Simulation summary

According to M11-L, KYS2 in P-3m1 (on the lattice of KBiS2) has a calculated band gap of 2.87 eV. Measurements on KYS2 (R-3m) find a band gap of 4.01 eV (doped, band edge in photoluminescence excitation).